Computed values

With GGA-PBEsol, we obtain for TaSmNaKO₅ (space group No. 129) a volume per atom of 15 Å³/atom. With AM05, we obtain for Pb₄SeTeS₂ (space group No. 65) a volume per atom of 29 Å³/atom. Calculations on MoVNb₂ (space group No. 225) with r²SCAN yield a volume per atom of 16 Å³/atom. With GGA-PBEsol, we obtain for Ti₆C₃S₂ (space group No. 12) a volume per atom of 13 Å³/atom. Calculations on tricesium hexafluoroscandate (space group No. 225) with SevenNet-0 (machine-learned potential) yield a volume per atom of 23 Å³/atom. With PET-OMAD-S (machine-learned potential), we obtain for KAs (space group P212121) a volume per atom of 31 Å³/atom. Experimentally, it has a volume of 34.11 Å³/atom (diffraction). With MACE-MPA-0 (machine-learned potential), we obtain for InAuSr (space group No. 62) a volume per atom of 27 Å³/atom. Calculations on Al₂Pd₅Mg (space group No. 69) with SG4 yield a volume per atom of 14 Å³/atom. With SevenNet-l3i5+D3(BJ) (machine-learned potential), we obtain for Y₂CI₂ (space group No. 164) a volume per atom of 26 Å³/atom. With MACE-MPA-0 (machine-learned potential), we obtain for Pt₅Fe₄Nb (space group No. 123) a volume per atom of 14 Å³/atom. Calculations on Cu₂PtPdO₄ (space group No. 10) with PET-MAD-S 1.6 (machine-learned potential) yield a volume per atom of 11 Å³/atom. Calculations on VNi (space group P4/nmm) with r²SCAN yield a volume per atom of 12 Å³/atom. Calculations on bismuth disulfide (space group No. 12) with PET-OMAD-S+D3(BJ) (machine-learned potential) yield a volume per atom of 22 Å³/atom. Calculations on Co4Al2Si3Ge (space group Cm) with PET-OMat-S (machine-learned potential) yield a volume per atom of 13 Å³/atom. With r²SCAN, we obtain for AgBa₄As (space group No. 10) a volume per atom of 52 Å³/atom. With PET-OMat-S (machine-learned potential), we obtain for HfPtSi2 (space group Pmn21) a volume per atom of 16 Å³/atom.